DFT results

At the GGA-PBEsol level, the hafnium zirconium nitride HfZr2N3 [P21/m, #11] shows an electronic density of states near the Fermi level (within about 0.4 eV) of 0.307 states/eV per atom, a shear modulus (VRH average) of 163.1 GPa, a Young's modulus (Voigt–Reuss–Hill average) of 408.0 GPa, a VRH Poisson's ratio of 0.251, a longitudinal acoustic velocity (polycrystalline average) of 7.164 km/s and a transverse sound velocity vt of the polycrystalline aggregate of 4.130 km/s.
According to HSE06+D3(BJ), HfZr2TiTe8 [P2/m] (at 4 GPa) has an electronic density of states near the Fermi level (within about 0.4 eV) of 0.243 states/eV per atom.
At the GGA-PBEsol level, HfNb6P4 [P-6m2] shows an electronic density of states near the Fermi level (within about 0.4 eV) of 0.721 states/eV per atom.
At the LDA level, Ag5Te2Se [C2/c, #15] (+2.4% biaxial strain in (001), no Poisson relaxation) (remark: doubtful: the average over energy may be far from the value at the Fermi level itself, and can even change the other way) shows an electronic density of states near the Fermi level (within about 0.4 eV) of 0.406 states/eV per atom.
According to r²SCAN, the Sc-Co-In compound Sc2CoIn8 [P4/mmm, #123] has an electronic density of states near the Fermi level (within about 0.4 eV) of 0.421 states/eV per atom, a shear modulus (VRH average) of 32.10 GPa, a Young's modulus (Voigt–Reuss–Hill average) of 84.04 GPa, a single-crystal elastic constant C11 of 127.7 GPa, a single-crystal elastic constant C12 of 44.32 GPa and a single-crystal elastic constant C13 of 48.02 GPa.
At the LAK level, the ruthenium cobalt silicide Ru2Co3Si10 [R-3m, #166] (2.5 GPa) shows an electronic density of states near the Fermi level (within about 0.4 eV) of 0.313 states/eV per atom.
At the SCAN level, the radium strontium mercury arsenide RaSr2Hg6As6 [P-31m, #162] (remark: doubtful) shows an electronic density of states near the Fermi level (within about 0.4 eV) of 0.100 states/eV per atom.
At the AM05 level, CaScMn2Ge2 [P-3m1] (spins up-up-down) shows an electronic density of states near the Fermi level (within about 0.4 eV) of 0.862 states/eV per atom, a spin polarization around the Fermi energy of -19.05 %, a largest local spin magnetic moment μ_spin of 3.054 μB and an energy difference ΔE with respect to the FM-initialised solution of 26.80 meV per Mn atom.
According to vdW-DF-cx, ordered Ba0.5Sr1.5LaO3 [C2, #5] has an electronic density of states near the Fermi level (within about 0.4 eV) of 0.250 states/eV per atom.
At the TM level, the titanium selenide Ti3Se5 [C2/c, #15] (uniaxial strain ∥ [010]: +3.6%) shows an electronic density of states near the Fermi level (within about 0.4 eV) of 0.719 states/eV per atom.
According to GGA-PBEsol, the Mn-Fe-Ni compound MnFe3Ni8 [Fmmm, #69] ([001]–[010] shear strain: +3%) has an electronic density of states near the Fermi level (within about 0.4 eV) of 1.036 states/eV per atom, a spin polarization around the Fermi energy of -27.05 %, a largest local spin magnetic moment μ_spin of 2.859 μB, a strain energy of 4.355 meV atom⁻¹ and a tangential stress of 4.344 GPa.
According to MS0, the titanium vanadium tin sulfide TiVSn2S8 [P-3m1, #164] has an electronic density of states near the Fermi level (within about 0.4 eV) of 0.207 states/eV per atom, a spin polarization around the Fermi energy of 67.67 % and a largest local spin magnetic moment μ_spin of 1.338 μB.
At the GGA-PBEsol level, the Co-Ag-Cu compound Co9AgCu2 [P-1, #2] shows an electronic density of states near the Fermi level (within about 0.4 eV) of 1.180 states/eV per atom, a spin polarization around the Fermi energy of -72.37 % and a largest local spin magnetic moment μ_spin of 1.713 μB.
According to GAM, the Sr-La-Cu-Ga compound SrLaCu2Ga12 [I4/mmm, #139] has an electronic density of states near the Fermi level (within about 0.4 eV) of 0.271 states/eV per atom.
At the WC level, the Hf-Sc-Ir compound HfScIr2 [Fm-3m, #225] shows an electronic density of states near the Fermi level (within about 0.4 eV) of 0.705 states/eV per atom.
At the GGA-PBEsol level, ordered NbPdSi0.75Ge0.25 [Pm, #6] (uniaxial strain ∥ [010]: -3.6%) shows an electronic density of states near the Fermi level (within about 0.4 eV) of 0.552 states/eV per atom, a strain energy of 8.147 meV atom⁻¹ and an axial stress under uniaxial loading (tensile positive) of -4.625 GPa.
At the SG4 level, the Zr-Mn-Cu compound Zr2MnCu [Immm, #71] shows an electronic density of states near the Fermi level (within about 0.4 eV) of 0.886 states/eV per atom.
According to TASK, VW2AlC2 [P63/mmc] has an electronic density of states near the Fermi level (within about 0.4 eV) of 0.608 states/eV per atom.
At the GGA-PBEsol level, the Fe-Pd compound Fe2Pd3 [Cmcm, #63] (spin spiral, turn angle 90°) shows an electronic density of states near the Fermi level (within about 0.4 eV) of 1.149 states/eV per atom, a largest local spin magnetic moment μ_spin of 2.926 μB and a ΔE vs. the FM-start solution of 117.0 meV per Fe atom.
At the LDA level, ordered PdPtSi0.75Ge0.25 [I4mm, #107] shows an electronic density of states near the Fermi level (within about 0.4 eV) of 0.210 states/eV per atom.
At the LDA level, the Ru-Ni-Pt-Al compound Ru2Ni3PtAl6 [P4/mmm, #123] shows an electronic density of states near the Fermi level (within about 0.4 eV) of 0.385 states/eV per atom.
According to PBEsol+SOC, the cobalt boride Co2B [I4/mcm, #140] (FM) has an electronic density of states near the Fermi level (within about 0.4 eV) of 1.075 states/eV per atom, a largest local spin magnetic moment μ_spin of 0.914 μB and a magnitude of the largest atomic orbital magnetic moment of 0.033 μB. When Co2B (tetragonal CuAl2-type, I4/mcm) is measured, the ordered moment is 0.8 μB (for Co).
At the HSE06 level, the Sc-Hf-Zr-Co compound Sc2HfZr2Co2 [P1, #1] (uniaxial [100] strain of +2%, laterally clamped) (remark: doubtful: the average over energy may be far from the value at the Fermi level itself, and can even change the other way) shows an electronic density of states near the Fermi level (within about 0.4 eV) of 0.834 states/eV per atom.
According to r2SCAN+rVV10, the Ni-Ga-Sn-Al compound Ni2GaSnAl [Cm, #8] has an electronic density of states near the Fermi level (within about 0.4 eV) of 0.234 states/eV per atom and a configurational energy (P2/m ordering taken as zero) of -13.90 meV atom⁻¹.